Simulation summary

Formula, Space group, Theory, Remark, Calculated VBM–CBM gap [eV], expt.
Sn₂Mg₃Ca, "C2/m, no. 12", hybrid DFT (HSE06), -, 0.00, -
V₃ZnO₇, "Pnma, no. 62", hybrid DFT (HSE06), -, 3.35, -
LaAcB₂O₆, "C2/c, no. 15", hybrid DFT (HSE06), -, 6.23, -
NaTcO(PO4), C2/c, hybrid DFT (HSE06), -, 2.58, -
InAgP₂O₇, "P2₁/c, no. 14", hybrid DFT (HSE06), -, 4.49, -
CoCu₂LaBa₂O₇, "Pmmm, no. 47", hybrid DFT (HSE06), -, 1.45, -
C₆H₉N₃O₅S, "Cc, no. 9", r²SCAN+rVV10, -, 4.14, -
KPuO4, C2/c, r²SCAN+U, -, 1.96, -
MnSnSb, Fmmm, DFT (r2SCAN), -, 0.00, -
OsTl₂F₆, "P3̄m1, no. 164", hybrid DFT (HSE06), -, 2.21, -
SnLa₃O, "P1̄, no. 2", hybrid DFT (HSE06), -, 0.00, -
UHg₃Se₂Cl₆, "C2/m, no. 12", hybrid DFT (HSE06), -, 2.35, -
CrInMgO₄, "P4₁22, no. 91", hybrid DFT (HSE06), -, 3.41, -
NaGaMo2O8, C2/c, hybrid DFT (HSE06), -, 5.18, -
ordered Ba₁.₅Sr₀.₅Pd, "C2/m, no. 12", r²SCAN+rVV10, -, 0.00, -
Ca2PtSi2, C2/m, DFT (r2SCAN), -, 0.00, -
ULiRbBr₅, "C2/c, no. 15", hybrid DFT (HSE06), -, 3.01, -
Fe₂LaSiP, "I4mm, no. 107", hybrid DFT (HSE06), -, 0.00, -
C₈H₇CdFO₆, "P1̄, no. 2", hybrid DFT (HSE06), -, 4.63, -
CaRb₂H₄, "I4/mmm, no. 139", hybrid DFT (HSE06), -, 4.42, -
InMgCsAs₂, "C2/m, no. 12", hybrid DFT (HSE06), -, 1.38, -
RuLa₄SeS₂, "P2/m, no. 10", hybrid DFT (HSE06), -, 0.00, -
Rb2B2Se7, C2/c, hybrid DFT (HSE06), -, 2.82, -
AlAgS₂, "P3m1, no. 156", GW (G0W0@r²SCAN), -, 3.07, "AlAgS2 (I-42d): band gap 3.13 eV (single crystal, room-temperature gap)"
C₂H₆N₆, "P2₁/c, no. 14", hybrid DFT (HSE06), -, 5.27, -
NaRh₂P₄O₁₄, "P1̄, no. 2", hybrid DFT (HSE06), -, 0.00, -
Mg₃CaFr₄F₁₂, "R3̄m, no. 166", hybrid DFT (HSE06), -, 8.43, -
AmMoP₂O₈, "C2/m, no. 12", hybrid DFT (HSE06), -, 1.90, -
TiBaS₃, "Cmc2₁, no. 36", hybrid DFT (HSE06), -, 0.73, "TiBaS3 (hexagonal room-temperature phase, P63cm): band gap 0.3 eV (300 K, scanning tunnelling spectroscopy)"
V₂CrBaO₈, "P3̄m1, no. 164", hybrid DFT (HSE06), -, 2.32, -
AlCsP₂TeS₆, "C2, no. 5", hybrid DFT (HSE06), -, 2.88, -
Dy2O2(CN2), P-3m1, hybrid DFT (HSE06), 4f levels left out, 5.18, -